Calculated properties

Compound & Space group & Case & Method & Remark & Result & experimental value \\
\hline
AlB$_{3}$N$_{2}$P$_{2}$ & Pmm2 & - & r2SCAN+rVV10 & - & harmonic average of the effective mass of holes over crystal directions 0.370 m0 & - \\
α-quartz GeO$_{2}$ & P3$_{2}$21 & under biaxial strain of +2% in the (10$\bar{1}$0) plane, other dimensions fixed & PBE & - & energy relative to the unstrained structure 2.916 meV atom⁻¹; average in-plane stress (tensile positive) 1.909 GPa & - \\
cubic LaAlO$_{3}$ & - & -3% [110] uniaxial strain & PBE+D4 & - & calculated energy gap 3.2 eV & unstrained LaAlO3 (amorphous): band gap = 5.6 eV \\
Mg$_{2}$CdZnO$_{4}$ & P3m1 & external pressure of 1.5 GPa & LDA & - & calculated energy gap 1.0 eV & - \\
Cs6CdZnBr10 & I-42m & - & PET-OMAD-S (machine-learned potential) & - & lowest optical phonon frequency at Γ (imaginary shown as negative) 21.21 cm^-1 & - \\
PtPd4 & R-3m & -1% uniaxial strain along [0001] & PBEsol & - & length of lattice vector a 2.752 Å; c-axis lattice parameter 33.35 Å; ρ 14.13 g/cc; mean NN distance 2.727 Å; shortest center-to-vertex distance in the Pd coordination polyhedron 2.722 Å; maximum distance from Pd to its first-shell neighbors 2.752 Å & - \\
Na$_{6}$GeS & P$\bar{6}$m2 & external pressure of 1 GPa & PBE & - & DOS within ~0.2 eV of E$_{F}$ 0.269 states/eV per atom & - \\
TaNbP$_{2}$ & Imm2 & - & r2SCAN & - & energy per atom referenced to the Pmm2-ordered phase with 25% unlike pairs -0.967 meV atom⁻¹ & - \\
PtCoCu$_{2}$ & R3m & - & optB88-vdW & - & mean atomic volume 13 Å3/atom & - \\
In$_{2}$Ga$_{2}$P$_{3}$Sb & Amm2 & +4.5% [001]/[010] shear strain & PBEsol & - & mean NN distance 2.456 Å; shortest center-to-vertex distance in the P coordination polyhedron 2.372 Å; maximum distance from P to its first-shell neighbors 2.624 Å & - \\
TaP & P-6m2 & - & PET-MAD-S 1.6 (machine-learned potential) & without LO-TO splitting & highest Γ-point phonon frequency 357 cm^-1 & TaP (non-centrosymmetric body-centred tetragonal (NbAs type), I41md): highest zone-centre phonon = 410.9 cm⁻¹ (single crystal, 300 K, polarized micro-Raman) \\
Li3Sb & Pm-3m & - & LDA & doubtful & DOS within ~0.2 eV of E$_{F}$ 0.442 states/eV per atom; Fermi velocity averaged over the Fermi surface 5.683 10⁵ m/s & - \\
HgZnSTe & P$\bar{4}$m2 & - & MACE-MPA-0 (machine-learned potential) & - & mean atomic volume 28 Å3/atom & - \\
Al$_{4}$S$_{3}$Se$_{3}$ & P2/m & +0.75% [100] uniaxial strain & PBE+D3(BJ) & - & energy relative to the unstrained structure 0.424 meV atom⁻¹; uniaxial stress σ (positive in tension) 0.959 GPa & - \\
HfNbTi$_{2}$O$_{8}$ & Cmm2 & - & PBEsol & - & magnetic moment 0.1 Bohr magnetons per atom & - \\
TiMg & R$\bar{3}$m & - & PET-OMat-S (machine-learned potential) & - & ΔE$_{f}$ 0.2 eV/atom & - \\
zinc-blende ZnS & F-43m & -1.2% biaxial strain in the (001) plane & PET-OMat-S+D3(BJ) (machine-learned potential) & - & energy relative to the unstrained structure 1.632 meV atom⁻¹; average in-plane stress (tensile positive) -1.124 GPa & - \\
ZrSnS$_{4}$ & P2/m & +1% [001] uniaxial strain & PBE+D3(BJ) & without LO-TO splitting & highest Γ-point phonon frequency 326 cm^-1 & - \\
TiSi & Cmmm & biaxial ε$_{∥}$ = +4.5%, (001) plane & PBE & without LO-TO splitting & highest Γ-point phonon frequency 338 cm^-1 & - \\
LaCuTa$_{2}$O$_{7}$ & I$\bar{4}$m2 & - & SevenNet-l3i5 (machine-learned potential) & - & incompressibility 114 GPa & - \\
LaNbO$_{4}$ & P$\bar{4}$m2 & - & PET-MAD-S 1.6 (machine-learned potential) & - & mean atomic volume 12 Å3/atom & LaNbO4 (C2/c): volume = 13.95 Å³/atom (diffraction) \\
TiN & Fm$\bar{3}$m & same cell size and shape as ZrN & PET-OMAD-S (machine-learned potential) & - & incompressibility 104 GPa & unstrained TiN (cubic, Fm-3m): bulk modulus = 325 GPa \\
ScGe$_{2}$SbTe$_{5}$ & P3m1 & - & rVV10 & - & length of lattice vector a 4.284 Å; c-axis lattice parameter 17.28 Å; ρ 5.742 g/cc; mean NN distance 2.963 Å & - \\
Sn2GeC & I212121 & +1.2% biaxial strain in the (001) plane & PBEsol & - & length of lattice vector a 5.623 Å; cell parameter along the b axis 5.778 Å; c-axis lattice parameter 10.41 Å; ρ 6.327 g/cc; mean NN distance 2.255 Å; shortest center-to-vertex distance in the Sn coordination polyhedron 2.234 Å & - \\